DFT results

- Nb4CuSiSb2 [I4/mcm], (110) surface: DFT (r2SCAN) specific surface energy 1.1 J/m^2
- CuKTe [P-6m2, No. 187]: r2SCAN+rVV10 ΔE_f -0.7 eV/atom
- MgCo2O4 [Fd-3m], ion: Mg, by: vacancy, directions: 3: r2SCAN (on a learned potential's structures, which DFT didn't relax again where its forces were small, with any size correction from that potential's own relaxations) 3D Mg vacancy migration barrier 0.53 eV
- lithium-doped CuI with a dopant concentration of 10^18.5 cm⁻³, grown at 200 °C and anion share 0.8: VASP (PBEsol with hybrid band edges) log10 of the p-type carrier density in 1/cm³ 18.71, log10 of the number of compensating elementary charges per cm³ 16.36, log10 of the solubility limit in cm⁻³ 21.17, chemical potential excess over saturation -0.250 eV
- GaLiGe [P63mc, No. 186]: DFT (PBE) volume 18 Å³/atom; vs measured: volume 17.07 Å³/atom (diffraction)
- BaCaSi [Pnma]: DFT (r2SCAN) magnetic moment 0.0 Bohr magnetons per atom
- K2PtCl6-type Rb2TeCl6: r2SCAN+rVV10 mass density 3.25 g cm⁻³, formation energy with respect to competing phases -87 meV/atom, cohesive energy 2.90 eV/atom; vs measured: density 3.144 g/cm³ (K2PtCl6 type, 298 K, under toluene, pycnometry)
- PdMgSm [P-62m, No. 189]: DFT (r2SCAN) ΔE_f -0.7 eV/atom
- CdPbCl6 [P312, No. 149]: r2SCAN+rVV10 energy barrier for interlayer sliding 1.06 meV Å⁻², barrier height for layer gliding (at the higher-barrier gap where there are two) 1.06 meV Å⁻²
- NiBeF6 [P-1, No. 2]: DFT (r2SCAN) calculated smallest direct gap 1.30 eV
- Cd2Sb2O7 [Fd-3m], neutral O vacancy: DFT (r2SCAN) vacancy-induced change in total magnetic moment 0.00 μ_B
- Sn–V_O pair (threefold O site) in HfO2 at Δμ(O) = −3 eV: VASP (PBEsol, Makov-Payne) thermal depth of the first trapped electron 1.80 eV, optical trap depth of the first electron 3.15 eV, U parameter of the defect centre -0.512 eV, E_bind 0.393 eV